Simulation summary

Q: What does r²SCAN give for YPdSn [P-62m]?
A: The DOS within ~0.4 eV of E_F is 0.370 states/eV per atom.

Task: estimate the PBEsol result for Ca-site Sr (14-fold site) in Ca5As3 [P63/mcm] (substitution level 1/20).
Answer: DOS within ~0.4 eV of E_F 0.263 states/eV per atom

Q: What does r²SCAN give for TiWB2 [Amm2]?
A: The lattice parameter along the a axis is 3.071 Å, the cell length b is 3.171 Å and the lattice constant c is 8.408 Å.

Task: estimate the PBEsol+D3 result for Ag2ZnIn2S5 [Cm] (remark: doubtful: the gap is so narrow that the bands may be inverted).
Answer: effective mass of electrons 0.09 mₑ

Task: estimate the r2SCAN+SOC result for the (110) surface plane of Sr2RuH6 [Fm-3m] (film thickness 10.6 Å).
Answer: surface formation energy 0.79 J/m^2

Task: estimate the HSE06 result for the (100) surface plane of SrRhNiGa2 [I-4m2] (film thickness 8.2 Å).
Answer: DOS within ~0.2 eV of E_F 0.367 states/eV per atom

Task: estimate the optB88-vdW result for Al-site Rh in Ti2AlN [P63/mmc] (dopant: Rh, 25%).
Answer: DOS within ~0.4 eV of E_F 0.533 states/eV per atom

Task: estimate the HSE06 result for the (11-20) surface plane of BaSrPtGe [R3m] (film thickness 11.0 Å).
Answer: DOS within ~0.2 eV of E_F 0.653 states/eV per atom

Q: What does r2SCAN+rVV10 give for Bi-site Se (site 1 of 2) in Rb3KNa2Bi2 [P3m1] (substitution level 1/8) (remark: doubtful)?
A: The net spin magnetisation per cell is 0.250 μB and the highest spin moment of any atom is 0.011 μB.

Task: estimate the r2SCAN+D3(BJ) result for a neutral S-on-Sn antisite (site 2 of 2) in Ti2Sn3S10 [P-3m1] (45 atoms/cell).
Answer: average outward relaxation of the first-neighbor shell around the defect -0.103 Å and greatest distance moved by any host atom 0.106 Å

Measurements on Zn3Mo2O9 (P21/m) find a = 7.757, b = 7.132, c = 8.37 Å (diffraction, on the paper's own axes).
Task: estimate the r²SCAN result for Zn3Mo2O9 [P21/m].
Answer: lattice parameter along the a axis 7.765 Å, cell length b 7.114 Å, lattice constant c 8.377 Å and ∠(a, c) of the conventional cell 117.4 degrees

Task: estimate the SevenNet-l3i5 (machine-learned potential) result for a neutral Ir vacancy defect (next to 2 Ir and 10 Ni) in Ir3Ni5 [Cmmm] (nickel-rich, 32 atoms/cell).
Answer: defect formation enthalpy ΔH_f 1.15 eV